First-principles data

hybrid DFT (HSE06) predicts that the (100) surface of LuAu3 (Pmmn) (9.8 Å film) (remark: doubtful) has a density of states within about 0.2 eV of the Fermi level of 0.317 states/eV per atom.

hybrid DFT (HSE06) predicts that a nickel-for-aluminum substitution (Ni_Al) (site 1 of 3) in AgAl5 (P-3m1, no. 164) (substitution level 1/20) (remark: doubtful) has a density of states within about 0.4 eV of the Fermi level of 0.267 states/eV per atom.

SOGGA gives neutral hydrogen at an interstitial site (H_i) in Sc4Pt2AuAg (R-3m, no. 166) (32-atom simulation cell) a density of states within about 0.4 eV of the Fermi level of 0.721 states/eV per atom.

mTASK predicts that Y2Pd3ZnSi4 (P-4m2, no. 115) has a density of states within about 0.4 eV of the Fermi level of 0.272 states/eV per atom.

DFT (r2SCAN) gives a (101)-oriented ordered Ti2Ge0.5Si0.5 surface (P4/mcc, no. 124) (5.8 Å thick layer) a work function of 3.62 eV.

DFT-PBEsol gives the (100) surface of NiCu3 (I4/mmm) (3.6 Å film) a density of states within about 0.2 eV of the Fermi level of 0.822 states/eV per atom.

DFT (r2SCAN) gives Ru5Ni2Pt (Cm) a density of 12.95 g/cm³, a mean distance to the nearest neighbour of 2.583 Å, a lattice constant a of 9.226 Å, a lattice constant b of 5.254 Å, a lattice constant c of 4.610 Å and a β of the conventional cell of 110.2 °.

WC gives an iodine-for-tellurium substitution (I_Te) in ordered PbSe0.5Te0.5 (Pmmn, no. 59) (substitution level 1/8) a substitution energy of -0.39 eV.

PET-OMat-S (machine-learned potential) gives HfZr3Ir2Ga6 (R3m, no. 160) a volume of 17.0 Å³/atom.

hybrid DFT (HSE06) predicts that a gallium-for-zinc substitution (Ga_Zn) (site 1 of 3) in Mg2Zn5O7 (C2/m, no. 12) (substitution level 1/15) (remark: doubtful: it includes the strain energy of another functional's geometry) has a substitution energy of 1.03 eV.

DFT-PBEsol gives BaLaAsSe (R3m, no. 160) a shear modulus (Hill average) of 30.34 GPa, a Young's modulus (Hill average) of 76.26 GPa, an elastic constant C11 of 91.23 GPa, an elastic constant C12 of 28.17 GPa, an elastic constant C13 of 37.33 GPa and an elastic constant C33 of 82.24 GPa.

DFT (r2SCAN) gives TiW5PtAl (Pmm2) a volume of 15.6 Å³/atom.

sX-LDA predicts that a (010)-oriented surface of strontium arsenide (Sr3As2) (Immm, no. 71) (6.0 Å thick layer) (remark: doubtful: it includes the strain energy of another functional's geometry) has a surface energy of 0.44 J/m2.

PET-OMat-S (machine-learned potential) predicts that a (001)-oriented ordered Si0.5Sn0.5 surface (I2_13, no. 199) (H-passivated thin film, t = 10.7 Å) has a surface energy relative to the bulk and H2 molecules of 0.036 J/m².

DFT-PBEsol gives Co substituting for Pt in PtPdCuSn (I-4m2) (1 in 8) a density of states within about 0.4 eV of the Fermi level of 0.379 states/eV per atom.

hybrid DFT (HSE06) gives a palladium-for-platinum substitution (Pd_Pt) in YPtCuGa2 (P4/nmm, no. 129) (substitution level 1/6) (remark: doubtful: it includes the strain energy of another functional's geometry) a substitution energy of 0.37 eV.

r²SCAN+rVV10 predicts that a neutral barium vacancy defect (Vac_Ba) in Ba2SrReO6 (C2/m, no. 12) (30-atom supercell, referenced to the pure elements) (remark: doubtful: it includes the strain energy of another functional's geometry) has a formation energy of 3.91 eV.

hybrid DFT (HSE06) gives an arsenic-for-germanium substitution (As_Ge) (site 2 of 4) in Sn3Ge4 (R-3m, no. 166) (substitution level 1/24) (remark: doubtful: it includes the strain energy of another functional's geometry) a substitution energy of 0.31 eV.

DFT-PBEsol predicts that a silver-for-yttrium substitution (Ag_Y) in β-yttrium disilicate (doped with 25% silver) has a net spin moment of the cell of 1.999 μB and a largest spin moment on one atom of 0.739 μB.

DFT-PBEsol predicts that neutral oxygen at an interstitial site (O_i) in La2AsSe (R-3m, no. 166) (28-atom simulation cell) has a density of states within about 0.4 eV of the Fermi level of 0.337 states/eV per atom.

hybrid DFT (HSE06) gives a neutral Ni vacancy (site 2 of 4) in Ir3Ni7 (C2/m) (30-atom cell) a density of states within about 0.4 eV of the Fermi level of 0.916 states/eV per atom.

r²SCAN+rVV10 predicts that MnTe2 (P-3m1) has a volume of 26.3 Å³/atom. As measured, MnTe2 (Pa-3) has a volume of 27.89 Å³/atom (diffraction).

hybrid DFT (HSE06) predicts that a cobalt-for-copper substitution (Co_Cu) (5-fold site) in La2PdCu3Zn4 (P-4m2, no. 115) (substitution level 1/12) has a substitution energy of 1.34 eV.

hybrid DFT (HSE06) predicts that Sc4SbTe3S (Cm, no. 8) has a formation energy of -1.49 eV/atom.